Computed values

Ta3W3Al2C4 (#164)
functional: PBE
density ρ: 12.78 g/cm^3
mean nearest-neighbor separation: 2.269 Å
cell length a: 3.078 Å
length of lattice vector c: 18.95 Å
mean first-shell distance at the Ta site: 2.195 Å

Al2GaNSb2 (#156)
functional: PBEsol
density ρ: 4.641 g/cm^3
mean nearest-neighbor separation: 2.299 Å
cell length a: 3.963 Å
length of lattice vector c: 10.03 Å
⟨d⟩ from the Sb site to its 4 NNs: 2.609 Å

Y2GaAlO6 (R3)
functional: PBEsol
density ρ: 5.812 g/cm^3
mean nearest-neighbor separation: 1.967 Å
cell length a: 5.333 Å
length of lattice vector c: 12.89 Å
⟨d⟩ from the Y site to its 6 NNs: 2.345 Å

chromium disulfide (#58)
functional: PBEsol
density ρ: 4.706 g/cm^3
mean nearest-neighbor separation: 2.232 Å
cell length a: 4.871 Å
b-axis lattice constant: 5.623 Å
length of lattice vector c: 2.992 Å
⟨d⟩ from the Cr site to its 6 NNs: 2.252 Å

MgCu2-type ZrZn2, -2% strain applied along the [001] axis
functional: PBEsol
density ρ: 7.751 g/cm^3
mean nearest-neighbor separation: 2.690 Å
minimum first-shell coordination distance d_min of Zr: 2.967 Å
first-shell Zr bond distance (max.): 3.138 Å
experiment: unstrained ZrZn2 (cubic, Fd-3m): density 7.16 g/cm³

In3Ga2AlAs6 (P3m1)
functional: PBEsol
density ρ: 5.214 g/cm^3
mean nearest-neighbor separation: 2.515 Å
cell length a: 4.146 Å
length of lattice vector c: 20.55 Å
⟨d⟩ from the As site to its 4 NNs: 2.551 Å

Mo9PtTiCu (#99)
functional: PBEsol
density ρ: 10.75 g/cm^3
mean nearest-neighbor separation: 2.702 Å
cell length a: 3.821 Å
length of lattice vector c: 12.39 Å
⟨d⟩ from the Ti site to its 12 NNs: 2.859 Å

L12 YIn3
functional: PBE
density ρ: 7.144 g/cm^3
mean nearest-neighbor separation: 3.290 Å
cell length a: 4.653 Å
⟨d⟩ from the Y site to its 12 NNs: 3.290 Å
experiment: a = 4.592 Å (experimental value quoted from Havinga et al. 1970)

Al4PAs3 (#156)
functional: PBE
density ρ: 3.305 g/cm^3
mean nearest-neighbor separation: 2.442 Å
cell length a: 4.004 Å
length of lattice vector c: 13.16 Å
⟨d⟩ from the Al site to its 4 NNs: 2.457 Å

NaBiV2O7 (#5)
functional: PBEsol
density ρ: 4.479 g/cm^3
mean nearest-neighbor separation: 1.811 Å
cell length a: 7.339 Å
b-axis lattice constant: 9.196 Å
length of lattice vector c: 4.993 Å
lattice parameter β (conventional cell): 101.2 degrees

ZrTiCrN3 (#156)
functional: PBEsol
remark: not the ground state
density ρ: 6.588 g/cm^3
mean nearest-neighbor separation: 2.113 Å
cell length a: 3.066 Å
length of lattice vector c: 7.219 Å
⟨d⟩ from the Cr site to its 6 NNs: 2.070 Å

Ta3SnO6 (#193)
functional: PBE
density ρ: 8.704 g/cm^3
mean nearest-neighbor separation: 2.160 Å
cell length a: 5.113 Å
length of lattice vector c: 12.77 Å
⟨d⟩ from the O site to its 3 NNs: 2.121 Å

CsCl-type lithium auride (#221)
functional: PBEsol
density ρ: 11.86 g/cm^3

Ag2ZnSnS4 (I-4)
functional: PBEsol
density ρ: 4.921 g/cm^3
mean nearest-neighbor separation: 2.382 Å
cell length a: 5.716 Å
length of lattice vector c: 10.91 Å
shortest Sn nearest-neighbor distance: 2.429 Å
experiment: density 4.822 g/cm³ (pirquitasite, calculated from X-ray cell, X-ray diffraction), a = 5.786, c = 10.829 Å (pirquitasite, natural mineral)

InB2N3 (C2/m)
functional: PBEsol
density ρ: 4.247 g/cm^3
mean nearest-neighbor separation: 1.557 Å
b-axis lattice constant: 2.664 Å
lattice parameter β (conventional cell): 123.2 degrees
⟨d⟩ from the In site to its 5 NNs: 2.256 Å

Sn3GeS4 (#8)
functional: rev-vdW-DF2
density ρ: 4.723 g/cm^3
mean nearest-neighbor separation: 2.606 Å
cell length a: 6.883 Å
b-axis lattice constant: 6.859 Å
length of lattice vector c: 8.302 Å
lattice parameter β (conventional cell): 92.06 degrees